formula  space group  case  functional  remark  result  experimental value
NbScLaNaO6  #12  -  r2SCAN meta-GGA  doubtful  m_e* 0.88 mₑ  -
Be2Ta3  P4/mbm  -  DFT-LDA  -  ΔE_f -0.15 eV per atom  -
GeSiO4  Cmmm  +2.4% uniaxial strain along [001], other dimensions held  PET-OMAD-S+D3(BJ) (machine-learned potential)  -  E_strain 8.853 meV per atom; longitudinal stress in uniaxial tension (+) or compression (−) 13.52 GPa  -
NiPtFe2  #47  -  DFT (PBEsol)  -  longest Pt bond length in the first coordination shell 2.618 angstrom  -
LiH2OI  #63  -  DFT (PBEsol)  -  m_e* 0.32 mₑ  -
HfRu2SrO6  #155  constrained to the SrAl2HfO6 lattice  DFT (PBEsol)  -  mean nearest-neighbour distance 1.958 angstrom; Ru-site bond length averaged over the 6 nearest neighbours 1.930 angstrom  -
AlGa2As3  #119  -  TPSS  -  volume per atom 23.3 Å3/atom  -
rock-salt RbI  -  -  PBE+SOC  -  theoretical E_g (direct) 3.626 eV  band gap = 6.1 eV (rocksalt)
Sn2GeSiO8  #35  -  SCAN  -  m_e* 0.23 mₑ  -
NiO  -  isolated sheet, constrained to the CuO lattice  HSE06 hybrid DFT  -  theoretical energy gap 0.00 eV  -
WNb4CN4  #156  -  PET-OMat-S (machine-learned potential)  -  ΔE_f -0.82 eV per atom  -
CuSe  #186  -  PBEsol+D3(BJ)  -  near-Fermi-level density of states (DOS, window half-width ≈ 0.2 eV) 0.718 states/eV per atom; Fermi velocity averaged over the Fermi surface 4.959 10⁵ m/s  -
HfZrSr2O6  #123  constrained to the Ba2ZrHfO6 lattice  HSE06@PBE  -  theoretical energy gap 5.22 eV  -
face-centered cubic Rh  -  -  GFN1-xTB (tight binding)  -  Voigt–Reuss–Hill shear modulus 83.51 GPa; Young's modulus (Voigt–Reuss–Hill average) 218.9 GPa; elastic modulus C11 295.7 GPa; elastic modulus C12 140.9 GPa; elastic modulus C44 87.86 GPa  shear modulus = 153 GPa, Young's modulus = 379.06 GPa (fcc), C11 = 413 GPa (single crystal), C12 = 194 GPa (single crystal), C44 = 184 GPa (fcc, 300 K)
RuZrSr2O6  #87  -  DFT (PBEsol)  -  volume per atom 12.8 Å3/atom  -
zinc-blende BeSe  #216  -  GW (G₀W₀@PBE)  -  theoretical energy gap 3.77 eV  band gap = 4.2 eV
Sr4SeS3  #221  -  MACE-MPA-0 (machine-learned potential)  -  bulk modulus B_0 46 GPa  -
GeSi2O6  #21  +0.8% strain applied along the [001] axis  DFT (PBEsol)  -  volume per atom 14.9 Å3/atom  -
CuAu-type GaInAs2  -  +3% strain applied along the [110] axis  DFT (PBE)  -  E_strain 4.038 meV per atom; longitudinal stress in uniaxial tension (+) or compression (−) 1.748 GPa  -
MgGeO2  #36  -  HSE06@PBE  -  theoretical E_g (direct) 3.359 eV  -
Zr5CN4  R-3m  at 6 GPa  PW91  -  theoretical energy gap 0.00 eV  -
CdSiN2  #160  -  PBE+D4  -  volume per atom 12.3 Å3/atom  -
diamond cubic Si  -  -  DFT (PBE)  -  Voigt–Reuss–Hill shear modulus 62.12 GPa; Young's modulus (Voigt–Reuss–Hill average) 151.1 GPa; energy with respect to the hexagonal diamond structure -11.16 meV per atom; Poisson's ratio from the Hill-averaged bulk and shear moduli 0.216; empirically predicted hardness H_V 9.380 GPa  shear modulus = 64.1 GPa, Young's modulus = 160 GPa (300 K, nominal value), Poisson's ratio = 0.22 (diamond, single crystal), microindentation hardness = 11.28 GPa
MgSrSe2  #166  (0001) plane strained biaxially by -0.75%  DFT (PBEsol)  -  softest optical mode frequency at q = 0 (negative if unstable) 117.0 1/cm; orientationally averaged electronic relative permittivity ε_r,∞ 6.165  -